Benchmark for V2O5 (Pmmn)

Formation energy
- calculated, PBE0: -2.376 eV/atom
- calculated, PBE: -2.292 eV/atom
- calculated, HSE06: -2.351 eV/atom
- lab: -373 kcal/mol, or -2.31 eV/atom (formation enthalpy, 298 K)
- lab: -1551 kJ/mol, or -2.296 eV/atom (formation enthalpy, orthorhombic, 298 K)
- lab: -380.6 kcal/mol, or -2.358 eV/atom (formation enthalpy, 298 K)

Density
- calculated, HSE06: 3.12 g/cm³
- calculated, PBE: 3 g/cm³
- calculated, LDA: 3.717 g/cm³
- calculated, PBE0: 3.13 g/cm³
- lab: 3.352 g/cm³ (295.8 K)
- lab: 3.36 g/cm³ (orthorhombic)
- lab: 3.35 g/cm³ (orthorhombic)
- lab: 3.357 g/cm³ (rhombic, 291 K)

Direct gap
- calculated, PBE: 2.35 eV
- calculated, LDA: 1.84 eV
- calculated, PBE0: 4.83 eV
- calculated, r²SCAN: 2.17 eV
- calculated, HSE06: 4.07 eV
- lab: 2.3 eV (smallest direct gap, powder, diffuse reflectance)